[r2SCAN+D4] lithium hafnium iodide (Li2HfI6) (space group R-3, no. 148): E_form = -1.2 eV/atom
[r2SCAN] NdCoGa (space group Pnma), no spin: E_form = -0.3 eV/atom
[r2SCAN] ordered Pt3Cd0.5Zn1.5 (space group P21/m, no. 11): E_form = -0.5 eV/atom
[r2SCAN+rVV10] hafnium selenide (HfSe2) (space group R-3m, no. 166): E_form = -1.5 eV/atom
[r2SCAN] Sc30C40O (space group Pm, no. 6), spin-restricted: E_form = -0.6 eV/atom
[r2SCAN] G-phase Ni16Mg6Ge7: E_form = -0.4 eV/atom
[r2SCAN+rVV10] calcium zinc phosphide (CaZn2P2) (space group P-3m1, no. 164): E_form = -0.8 eV/atom
[HSE06+D3] PdAsSe (space group Pbcn, no. 60): E_form = -0.4 eV/atom
[r2SCAN+rVV10] Hg8Cd3PtTe8S4 (space group Cm), no spin: E_form = -0.2 eV/atom
[HSE06] BeCd7Cu16Si8S32 (space group Cm, no. 8): E_form = -0.7 eV/atom
[r2SCAN+U] rubidium aluminum tungsten oxide (RbAlW2O8) (space group P-3m1, no. 164): E_form = -2.5 eV/atom
[r2SCAN+rVV10] K2Pb2Te3 (space group Pnma): E_form = -0.8 eV/atom
[r2SCAN] beta-Mg2P2O7 (space group C2/m, no. 12): E_form = -2.8 eV/atom
[r2SCAN] Zn4O3S (space group I-42m, no. 121): E_form = -1.4 eV/atom
[r2SCAN] Hf4Pt2In5 intermetallic (space group P2/m, no. 10): E_form = -0.6 eV/atom
[r2SCAN] Ac3Rh2 intermetallic (space group R-3, no. 148): E_form = -0.6 eV/atom
[r2SCAN] MgAl2O4 (space group P4122): E_form = -3.3 eV/atom; vs measured: MgAl2O4 (Fd-3m): formation enthalpy = -2299 kJ/mol (298 K, NIST-JANAF thermochemical tables)
[r2SCAN] yttrium cobalt aluminum germanide (Y2CoAl4Ge2) (space group I4/mmm, no. 139): E_form = -0.7 eV/atom
[HSE06] indium tantalum oxide (In3TaO7) (space group P-1, no. 2): E_form = -2.0 eV/atom
[HSE06] strontium arsenide (SrAs3) (space group C2/m, no. 12): E_form = -0.7 eV/atom
[PBEsol] manganese silicide (Mn4Si7) (space group P-4c2, no. 116): E_form = -0.5 eV/atom; vs measured: formation enthalpy = -308.5 kJ/mol (298 K)
[r2SCAN+rVV10] thallium yttrium telluride (TlY3Te2) (space group Immm, no. 71): E_form = -1.3 eV/atom
[r2SCAN+rVV10] Pb4SeCl6 (space group Cm, no. 8): E_form = -1.3 eV/atom
[r2SCAN] thorium tin nitride (ThSnN) (space group P4/nmm, no. 129): E_form = -1.4 eV/atom
[r2SCAN] Ca6ZnHf(BO3)6 (space group R-3), no spin: E_form = -3.0 eV/atom
[r2SCAN+rVV10] Hf4C3O (space group Cmmm, no. 65): E_form = -1.6 eV/atom
[r2SCAN] Zr8H (space group P3m1), no spin: E_form = 0.0 eV/atom
[r2SCAN+rVV10] SnZnAsP (space group I212121, no. 24): E_form = -0.3 eV/atom
[r2SCANh] Be15MgSi16As16P16 (space group P1, no. 1): E_form = -0.4 eV/atom
[r2SCAN] palladium boride (Pd7B3) (space group P63mc, no. 186): E_form = -0.2 eV/atom
[r2SCAN] Tc3CoRu9 intermetallic (space group Pm, no. 6): E_form = 0.1 eV/atom
[r2SCAN+D4] 1T-SiTe2 (space group P-3m1, no. 164): E_form = 0.0 eV/atom